Crystal & Symmetry & measured & Theory & Debye temperature from elastic constants [K] \\
\hline
TiHfC2 & Pmmn & - & HSE06 & 679.7 \\
Ba3Lu2O6 & I4/mmm & - & GGA-PBEsol & 302.5 \\
WIrO5 & Amm2 & - & GGA-PBEsol & 467.8 \\
CsRbK2Zn2O4 & Amm2 & - & SevenNet-l3i5 (machine-learned potential) & 210.0 \\
GaRbGeBrCl5 & P1 & - & GGA-PBEsol & 144.9 \\
Ni9Mo2Ti & Fmmm & - & GGA-PBEsol & 501.6 \\
Zn2CuTa & P4/mmm & - & HSE06 & 342.1 \\
CdMgO2 & Pmmn & - & PET-MAD-S 1.6 (machine-learned potential) & 517.3 \\
SnMg3BaN4 & Cm & - & GGA-PBEsol & 474.3 \\
InSnNi2 & P4/mmm & - & HSE06 & 279.2 \\
Zn2Ga3AlO8 & R-3m & - & GGA-PBEsol & 595.1 \\
KRhSe2 & R3m & - & GGA-PBEsol & 270.2 \\
Rh4Nb3TaLa2 & C222 & - & GGA-PBEsol & 273.3 \\
cadmium metastannate & R3c & - & GGA-PBEsol & 446.8 \\
AgSrSb & P-6m2 & AgSrSb (P63/mmc): Debye temperature 243 K (polycrystal, from elastic constants, from room-temperature ultrasonic sound velocities) & GGA-PBEsol & 222.9 \\
Zn3CaGe & I4mm & - & GGA-PBEsol & 339.9 \\
SnAg2MgS4 & I-4 & - & r²SCAN & 219.2 \\
CdK2FCl3 & Immm & - & HSE06 & 219.5 \\
CuGa3P2Se2 & P-4m2 & - & GGA-PBEsol & 342.5 \\
Ag2GeCdCl6 & R3 & - & GGA-PBEsol & 171.5 \\
HfPt5 & Cmmm & - & HSE06 & 281.6 \\
PdCs2F3Cl & Amm2 & - & GGA-PBEsol & 159.0 \\
BaPdZn2 & R-3m & - & HSE06 & 174.0 \\
ZnAg2Br4 & I-4 & - & HSE06 & 115.0 \\
anti-Ruddlesden-Popper Sr4Sb2O & I4/mmm & - & GGA-PBEsol & 263.6 \\
BaTa2O6 & P-31m & - & GGA-PBEsol & 310.4 \\
K2TeCl4I2 & I4/m & - & GGA-PBEsol & 118.5 \\
AgPtY2 & P4/mmm & - & GGA-PBEsol & 223.6 \\
Y2ScInN4 & I4/mmm & - & GGA-PBEsol & 610.9 \\
BaCaZn & I4mm & - & GGA-PBEsol & 190.7 \\
Al3PAsSb & C222 & - & PET-OMat-S (machine-learned potential) & 369.7 \\
Zn2CuLi & Immm & - & PET-OMat-S (machine-learned potential) & 320.8 \\